First-principles data

| formula | space group | method | remark | result | lab value |
|---|---|---|---|---|---|
| LaNbO4 (lanthanum orthoniobate) | Cmc21 | rMS-RPBEl | - | calculated energy gap 3.3 eV | LaNbO4 (monoclinic fergusonite, C2/c): band gap = 4.35 eV (powder, UV-vis diffuse reflectance) |
| SnSe3 | P4/mmm | DFT (r2SCAN) | doubtful | electronic DOS in a window of about ±0.2 eV centered on the Fermi energy 0.502 states/eV per atom; ⟨vF⟩ 9.522 10⁵ m/s | - |